ZnIn2S4 (Fd-3m, no. 227) by GGA-PBE => calculated min. direct gap 1.768 eV; vs measured: ZnIn2S4 (hexagonal, P63mc): band gap 2.4 eV (powder, UV-vis diffuse reflectance)
perovskite KTaO3, [111] axis strained by -4.5%, remaining dimensions unchanged by rVV10 => E(ε) − E(0) 28.74 meV atom⁻¹, longitudinal stress in uniaxial tension (+) or compression (−) -15.95 GPa
ordered Si0.5Ge0.5 (P-3m1, no. 164), +4.5% biaxial strain in (0001), no Poisson relaxation by GFN1-xTB (tight binding) (remark: without LO-TO splitting) => highest Γ-point phonon frequency 325 1/cm; vs measured: Si0.5Ge0.5 (diamond-type random alloy, Fd-3m): highest zone-centre phonon 490 cm⁻¹ (film, 300 K, Raman scattering)
Hf3WFe8 (P3m1, no. 156) by WC => density of states N(E) averaged over approximately EF ± 0.4 eV 1.192 states/eV per atom, spin polarization P close to the Fermi level -5.17 %, largest local spin magnetic moment μ_spin 1.629 μ_B
CaI2 (P63mc, no. 186) by PBE+D3(BJ) => static dielectric constant κ 6.0
Fe3NiB4 (Cm, no. 8), uniaxial strain ∥ [100]: -1% by GGA-PBE => magnetic moment 0.20 μB per atom
ordered Sn0.25Ge0.5Si0.25 (Cm, no. 8), uniaxial strain ∥ [100]: +1.5% by GFN1-xTB (tight binding) => E(ε) − E(0) 1.638 meV atom⁻¹, longitudinal stress in uniaxial tension (+) or compression (−) 1.368 GPa
ReMn5Pt2 (Amm2, no. 38) by GGA-PBE (remark: doubtful: it includes the strain energy of another functional's geometry) => formation energy -0.16 eV atom⁻¹